When a two-dimensional structure of MoWS4 [No. 59] (1 layer) is calculated with PBE, the theoretical band gap Eg is 1.8 eV. In the lab, MoWS4 (alloy, P63/mmc) shows a band gap of 2.2 eV (1 layer, 300 K, scanning tunnelling spectroscopy). When chalcopyrite SnZnSb2 is calculated with HSE06, the theoretical band gap Eg is 0.5 eV. Experimentally, it has a band gap of 0.4 eV (chalcopyrite, 298 K). We ran PBEsol on Ta2O5 (010) [No. 65] (12.9 Å film) and found that its theoretical band gap Eg is 1.0 eV. When bulk Ta2O5 (phase not stated) is measured, the band gap is 3.9 eV. When a two-dimensional structure of Ga4In2SeS5 [No. 8] (1 layer) is calculated with GLLB-SC, the theoretical band gap Eg is 3.2 eV.